Computed values

LDA predicts that In2 Pb2 S1 Te4 (P-3m1) has a density of electronic states g(E) within roughly 0.2 eV on either side of the Fermi level of 0.129 states/eV per atom, a GH of 13.48 GPa, an E_Hill of 36.16 GPa, an elastic stiffness constant C11 of 73.40 GPa, an elastic stiffness constant C12 of 34.91 GPa and an elastic stiffness constant C13 of 26.12 GPa. HSE gives Mo3 Nb2 Ta4 (P-3m1) a density of electronic states g(E) within roughly 0.2 eV on either side of the Fermi level of 0.754 states/eV per atom. r²SCAN gives ScCdNi4 (F-43m) (-1% uniaxial strain along [001]) a density of electronic states g(E) within roughly 0.2 eV on either side of the Fermi level of 0.621 states/eV per atom, a total energy per atom referenced to zero strain of 0.704 meV per atom and an axial stress under uniaxial loading (tensile positive) of -1.732 GPa. In the lab, As1 Mn2 (P4/nmm) shows an ordered moment of 3.5 μB (Cu2Sb (C38) type, for Mn, 298 K, B site, neutron diffraction). GGA-PBEsol predicts that As1 Mn2 (P4/nmm) has a density of electronic states g(E) within roughly 0.2 eV on either side of the Fermi level of 0.614 states/eV per atom, a degree of spin polarisation around EF of -27.32 % and a largest atomic spin magnetic moment of 2.874 Bohr magnetons. r²SCAN gives Ir3 Mo1 Ru3 Ti1 (P4mm) (cell parameters taken from TiMoRu3Ni3) a density of electronic states g(E) within roughly 0.2 eV on either side of the Fermi level of 0.677 states/eV per atom. GGA-PBEsol gives PdNiAuIn (Pmmm) (-3% biaxial strain in the (001) plane, other dimensions held) a density of electronic states g(E) within roughly 0.2 eV on either side of the Fermi level of 0.261 states/eV per atom, a total energy per atom referenced to zero strain of 35.51 meV per atom and a half-trace of the in-plane stress tensor (compression negative) of -13.52 GPa. LDA gives Ag1 Mg1 Sb1 (P63mc) a density of electronic states g(E) within roughly 0.2 eV on either side of the Fermi level of 0.158 states/eV per atom. HSE06+D3(BJ) predicts that Pt2 Se6 Sn1 (P-3m1) (at p = 8 GPa) has a density of electronic states g(E) within roughly 0.2 eV on either side of the Fermi level of 0.088 states/eV per atom. TM gives Cu1 Pt3 (I4/mmm) (cell parameters taken from Co3Cu) a density of electronic states g(E) within roughly 0.2 eV on either side of the Fermi level of 0.819 states/eV per atom and an average vF of 3.698 10⁵ m/s. BLYP gives Zr2InS (R3m) a density of electronic states g(E) within roughly 0.2 eV on either side of the Fermi level of 0.618 states/eV per atom and an average vF of 3.469 10⁵ m/s. GGA-PBEsol predicts that Co1 Sc2 (I4/mcm) has a density of electronic states g(E) within roughly 0.2 eV on either side of the Fermi level of 1.240 states/eV per atom. WC predicts that Ag1 Au1 Ti1 (I4mm) has a density of electronic states g(E) within roughly 0.2 eV on either side of the Fermi level of 0.589 states/eV per atom, an average vF of 2.404 10⁵ m/s, a degree of spin polarisation around EF of 36.02 % and a largest atomic spin magnetic moment of 0.349 Bohr magnetons. MS0 gives Ag1 Sn2 Sr1 Zn1 (I-4m2) a density of electronic states g(E) within roughly 0.2 eV on either side of the Fermi level of 0.235 states/eV per atom. In experiments on ReO3 (Pm-3m), the plasma energy is 5.5 eV (by Drude analysis of optical data, on a bulk sample). r²SCAN predicts that cubic ReO3 (Pm-3m) ([111] axis strained uniaxially by +1.5%) has a density of electronic states g(E) within roughly 0.2 eV on either side of the Fermi level of 0.217 states/eV per atom, an average vF of 8.826 10⁵ m/s, an intraband plasma frequency ωp (isotropic average) of 5.839 eV, a basal-plane Drude plasma energy ħω_p of 5.805 eV, an intraband plasma energy for polarisation parallel to the c axis of 5.906 eV and a directionally averaged resistivity–mean free path product of 13.03 10⁻¹⁶ Ω m². HSE predicts that Ru3 Ta5 (Cmmm) has a density of electronic states g(E) within roughly 0.2 eV on either side of the Fermi level of 0.307 states/eV per atom, a GH of 120.2 GPa, an E_Hill of 312.9 GPa, a Voigt-Reuss-Hill Poisson ratio ν_VRH of 0.302, a polycrystalline longitudinal sound velocity of 5.207 km s⁻¹ and an aggregate shear-wave velocity VS of 2.774 km s⁻¹. HSE gives Al2 Cu1 Ni1 (Cm) a density of electronic states g(E) within roughly 0.2 eV on either side of the Fermi level of 0.181 states/eV per atom and an average vF of 10.50 10⁵ m/s.